{"formula": "ScY6GaN8", "sg": "P3m1, No. 156", "xc": "HSE06", "theoretical bandgap [eV]": 2.05}
{"formula": "BaAg2SnSe3Te", "sg": "P1, No. 1", "case": "-2% isotropic strain within the (001) plane", "xc": "HSE06", "theoretical bandgap [eV]": 1.01}
{"formula": "Sc2Co2Ge3", "sg": "Cmcm, No. 63", "xc": "r2SCAN", "theoretical bandgap [eV]": 0.00}
{"formula": "PtCuAl6", "sg": "P4/mmm, No. 123", "xc": "PBEsol", "theoretical bandgap [eV]": 0.00}
{"formula": "TiNbMoAl2", "sg": "P-1, No. 2", "case": "uniaxial strain ε = +1% along [001]", "xc": "r2SCAN", "theoretical bandgap [eV]": 0.00}
{"formula": "Hf2FeCo6", "sg": "C2/m", "case": "+2% biaxial strain in the (010) plane", "xc": "r2SCAN", "theoretical bandgap [eV]": 0.00}
{"formula": "ZnZrF6", "sg": "R-3", "xc": "HSE06", "theoretical bandgap [eV]": 8.78}
{"formula": "CuSiP2", "sg": "I-42d, No. 122", "xc": "HSE06", "theoretical bandgap [eV]": 0.00}
{"formula": "Nb3W2", "sg": "C2/m, No. 12", "xc": "HSE06", "theoretical bandgap [eV]": 0.00}
{"formula": "InGaS3", "sg": "Cmc2_1, No. 36", "case": "+2.4% biaxial strain in (010), no Poisson relaxation", "xc": "HSE06+D3(BJ)", "theoretical bandgap [eV]": 2.50, "lab value": "unstrained InGaS3 (P61): band gap 2.73 eV (imaging spectroscopic ellipsometry)"}
{"formula": "ordered InP0.2As0.8", "sg": "Imm2, No. 44", "case": "+0.75% isotropic strain within the (100) plane", "xc": "r2SCAN", "remark": "doubtful: the gap is so narrow that the bands may be crossed or inverted", "theoretical bandgap [eV]": 0.13}
{"formula": "TaTi3Si4C8", "sg": "R3m", "xc": "AM05", "theoretical bandgap [eV]": 0.00}
{"formula": "NaCaPbNbO6", "sg": "F-43m", "xc": "DD-RSH-CAM", "theoretical bandgap [eV]": 4.65}
{"formula": "willemite-II Si3N4", "sg": "I-43d", "xc": "PBEsol", "theoretical bandgap [eV]": 3.94, "lab value": "Si3N4 (amorphous): band gap 4.8 eV (photoelectron spectroscopy)"}
{"formula": "Zr3NbGa2C2", "sg": "P-3m1, No. 164", "xc": "r2SCAN", "theoretical bandgap [eV]": 0.00}
{"formula": "Cu6MgGe", "sg": "Cmmm", "case": "P4/mmm order", "xc": "HSE06", "theoretical bandgap [eV]": 0.00}